We ran r²SCAN on RuNiGe2 in P4/mmm and found that its theoretical band-gap energy is 0.0 eV.
We ran DFT-LDA on NaNbN2 in R-3m and found that its theoretical band-gap energy is 1.0 eV.
When potassium tetrabromoplatinate (K2PtBr4) in P4/mmm (biaxially strained by +2% in the (001) plane) is calculated with GGA-PBEsol, the theoretical band-gap energy is 1.4 eV.
We ran PW91 on W3Ag in Pm-3m and found that its theoretical band-gap energy is 0.0 eV.
In the lab, MgO (rock-salt, Fm-3m) at ambient pressure shows a band gap of 7.8 eV (approximate). We ran HSE06@PBE on periclase (magnesia) (P = 3 GPa) and found that its theoretical band-gap energy is 6.7 eV.
We ran HSE03 on InGaAsP3 in P3m1 and found that its theoretical band-gap energy is 0.0 eV.
In the lab, GaN (P63mc) at ambient pressure shows a band gap of 3.4 eV (bulk). When wurtzite gallium(III) nitride in P63mc (P = 3 GPa) is calculated with GGA-PBEsol, the theoretical band-gap energy is 2.0 eV.
When Hf2Au in I4/mmm (biaxially strained by +0.8% in the (001) plane) is calculated with GGA-PBEsol, the theoretical band-gap energy is 0.0 eV.
We ran revPBE+D3(BJ) on GaAlN2 in P4/mmm and found that its theoretical band-gap energy is 1.2 eV.
As measured, YOF (R-3m) at ambient pressure has a band gap of 7.2 eV (powder). When trigonal yttrium oxyfluoride (P = 10 GPa) is calculated with WC, the theoretical band-gap energy is 5.1 eV.
When Na5Li3Te4 in P-43m is calculated with HSE06@PBE, the theoretical band-gap energy is 3.1 eV.
When Ca3Ga3SnGe2H3 in R3 is calculated with DFT-LDA, the theoretical band-gap energy is 0.3 eV.